Calculated properties

HSE06@PBE gives CsAgO (I4/mmm, no. 139) (initial space group I4/mmm) a calculated minimum vertical band gap of 2.955 eV.
As measured, Cu2O (cuprite, Pn-3m) at ambient pressure has a band gap of 2.06 eV. GW (G0W0@PBE) gives cuprite (Cu2O) (6 GPa) a calculated minimum vertical band gap of 1.123 eV.
PBE0 predicts that ordered Si0.5Ge0.5 (P3m1, no. 156) has a calculated minimum vertical band gap of 2.175 eV.
GW (G0W0@LDA) predicts that GeZrO4 (Cmmm, no. 65) (+1% [010] uniaxial strain) has a calculated minimum vertical band gap of 3.123 eV.
PBE0 gives In2AlAs2Sb (P3m1, no. 156) a calculated minimum vertical band gap of 0.517 eV.
When YTaO4 (C2/c) is measured, the band gap is 5.0 eV (transmittance). GW (G0W0@PBE) predicts that YTaO4 (I-4m2, no. 119) has a calculated minimum vertical band gap of 4.666 eV.
r²SCAN gives La2YScO6 (Amm2, no. 38) a calculated minimum vertical band gap of 4.136 eV.
PBE0@PBE predicts that ordered Ga0.5In0.5YN2 (P2/m, no. 10) has a calculated minimum vertical band gap of 3.571 eV.
HSE06@PBE predicts that Ca3WO6 (P21/c) has a calculated minimum vertical band gap of 5.149 eV.
HSE06 predicts that a sheet of ordered PbS0.5Se0.5 has a calculated minimum vertical band gap of 1.814 eV.
HSE06@PBE predicts that HfSi3O8 (P2, no. 3) ((001) plane strained biaxially by +1.5%) has a calculated minimum vertical band gap of 6.504 eV.
WC predicts that Cd4HgZnS6 (Cm, no. 8) (4 GPa) has a calculated minimum vertical band gap of 0.769 eV.
GW (G0W0@PBE) gives TiRuO3 (Cc) a calculated minimum vertical band gap of 1.404 eV.
HSE06 gives YSc4InN6 (C2/m) a calculated minimum vertical band gap of 2.537 eV.
Measurements on unstrained RbF (Fm-3m) find an optical gap of 9.5 eV (lowest absorption peak). HSE06 gives RbF (Fm-3m, no. 225) (-1% [110] uniaxial strain) a calculated minimum vertical band gap of 8.315 eV.
As measured, Ba2BiTaO6 (R-3) has a band gap of 3.2 eV (film, 40 nm, optical absorption). HSE06@PBE predicts that Ba2BiTaO6 (Fm-3m) (on the lattice of Pb2BiTaO6) has a calculated minimum vertical band gap of 3.634 eV.
r2SCAN+D3(BJ) predicts that PHF2 (P2_12_12_1, no. 19) has a calculated minimum vertical band gap of 3.435 eV.
HSE06 predicts that a sheet of ZrSnS4 has a calculated minimum vertical band gap of 1.750 eV.
HSE06@PBE gives Mg2GeSiN4 (Pc) a calculated minimum vertical band gap of 5.172 eV.
GW (G0W0@PBE) predicts that antifluorite Rb2Te has a calculated minimum vertical band gap of 3.646 eV.
Experiment gives unstrained Rb2SnCl6 (Fm-3m) an optical gap of 4.42 eV (powder, diffuse reflectance). GW (G0W0@PBE) predicts that vacancy-ordered double perovskite Rb2SnCl6 (Fm-3m, no. 225) (+3% [110] uniaxial strain) has a calculated minimum vertical band gap of 5.030 eV.
HSE06@PBE predicts that AlB7As8 (Fmm2) has a calculated minimum vertical band gap of 1.122 eV.
r²SCAN predicts that ordered GeS0.5Te0.5 (Pm, no. 6) has a calculated minimum vertical band gap of 0.492 eV.
PBE gives SnSi3CGe3 (Cm) a calculated minimum vertical band gap of 0.251 eV.
GW (G0W0@PBE) gives Sc2AlN3 (Immm, no. 71) ((001) plane strained biaxially by +3%) a calculated minimum vertical band gap of 2.846 eV.
HSE06@PBE predicts that ZnHfO3 (R3c) has a calculated minimum vertical band gap of 5.399 eV.
PBEsol gives ordered Sc0.75Al0.25N (R-3m, no. 166) (-1% [11-20] uniaxial strain) (remark: doubtful: the gap is so narrow that the bands may be crossed or inverted) a calculated minimum vertical band gap of 1.323 eV.
PBE0 gives ScZnAlC2 (P-4m2) (at 1.5 GPa) a calculated minimum vertical band gap of 2.167 eV.
r2SCANh gives GeSi2O6 (C222) a calculated minimum vertical band gap of 5.960 eV.
HSE06 predicts that ordered CdSe0.4Te0.6 (I-4m2, no. 119) (4 GPa) has a calculated minimum vertical band gap of 1.496 eV.
GW (G0W0@PBE) gives Ba2AlTaO6 (Fm-3m, no. 225) a calculated minimum vertical band gap of 5.228 eV.
HSE06 predicts that ordered Sc0.5Al0.5N (C2/m, no. 12) ((001) plane strained biaxially by +3%) has a calculated minimum vertical band gap of 2.666 eV.